Simulation summary

Compound; Symmetry; Case; Method; Volume per atom [A^3/atom]; experimental value
SrCaZnP₂; Cmc2₁, #36; -; PET-MAD-S 1.6 (machine-learned potential); 23.2; -
Co5AlCu; I4mm; -; DFT-PBEsol; 10.9; -
P; R3̄m, #166; +1.2% uniaxial deformation along [0001]; rVV10; 25.7; unstrained P (Cmce): volume 19.03 Å³/atom (293 K, diffraction)
SrSnS₃; Cmcm, #63; -; DFT (LDA); 22.2; -
W2SO5; P4mm; -; PET-OMat-S (machine-learned potential); 19.6; -
UCo₂Ge₂; I4/mmm, #139; -; DFT (LDA); 14.8; volume 15.81 Å³/atom (diffraction)
CaAg6Sn2; P4/mmm; -; DFT-PBEsol; 20.7; -
Sc2ZrIn; P4/mmm; -; hybrid DFT (HSE06); 23.2; -
La₂Fe₁₇; R3̄m, #166; (0001) in-plane biaxial strain of -1%; DFT-PBEsol; 12.8; -
In5Ga3As5Sb3; R3m; +2.4% biaxial strain in the (0001) plane; vdW-DF3-opt2; 30.2; -
Ag₂TeCl₆; R3̄, #148; R3̄ site ordering, fraction of unlike pairs = 67%; PET-OMAD-S+D3(BJ) (machine-learned potential); 23.3; -
Sc2SnO; P63/mmc; -; DFT (r2SCAN); 16.7; -
Sc₂InN; R3̄m, #166; +1% uniaxial deformation along [0001]; DFT (r2SCAN); 17.3; -
NbMo2Si3C6; P3m1; -; DFT (r2SCAN); 11.8; -
Bi3SbTe3; P21/m; -; DFT (r2SCAN); 37.6; -
Zr2TiZn3; P4/mmm; -; DFT (r2SCAN); 17.3; -